DFT results

r²SCAN+rVV10 run on In₅CoCe (P4/mmm) finished: cohesive energy = 3.55 eV atom⁻¹
r²SCAN run on fluorite-type PbF₂ finished: cohesive energy = 4.06 eV atom⁻¹; vs experiment: PbF2 (phase not stated): cohesive energy 3.51 eV per atom (heats of formation)
r²SCAN run on antifluorite Li₂Se (Fm3̄m) finished: cohesive energy = 3.33 eV atom⁻¹; vs experiment: cohesive energy 3.34 eV per atom (heats of formation)
r²SCAN+rVV10 run on CuBaSeF (P4/nmm) finished: cohesive energy = 4.76 eV atom⁻¹
r²SCAN+rVV10 run on SiI₄ (Pa3̄) finished: cohesive energy = 2.53 eV atom⁻¹; vs experiment: cohesive energy 2.18 eV per atom (heats of formation)
r²SCAN run on CrSc₃O₆ (R3̄) finished: cohesive energy = 6.77 eV atom⁻¹
r²SCAN run on VAg₂I₃O₁₁ (Pbca) finished: cohesive energy = 3.41 eV atom⁻¹
r²SCAN+rVV10 run on cubic GaAs finished: cohesive energy = 3.49 eV atom⁻¹; vs experiment: cohesive energy 3.34 eV per atom (with the zero-point energy taken out)
r²SCAN+rVV10 run on m-VLaO₄ finished: cohesive energy = 6.74 eV atom⁻¹
r²SCAN run on galena (PbS) (Fm3̄m) finished: cohesive energy = 3.54 eV atom⁻¹; vs experiment: cohesive energy 135.9 kcal/mol (NaCl type)
r²SCAN run on CdK₃B₅O₁₀ (P2₁/c) finished: cohesive energy = 5.72 eV atom⁻¹
r²SCAN+rVV10 run on ZnBaF₄ (Cmc2₁) finished: cohesive energy = 4.69 eV atom⁻¹
r²SCAN run on Pb5(PO4)3Cl (P63/m) finished: cohesive energy = 4.88 eV atom⁻¹
r²SCAN+rVV10 run on full-Heusler MnRu₂Ge finished: cohesive energy = 5.60 eV atom⁻¹
r²SCAN run on β-AuTi₃ (Pm3̄n) finished: cohesive energy = 4.76 eV atom⁻¹
r²SCAN run on Cr₂NiO₄ (Fd3̄m) finished: cohesive energy = 5.33 eV atom⁻¹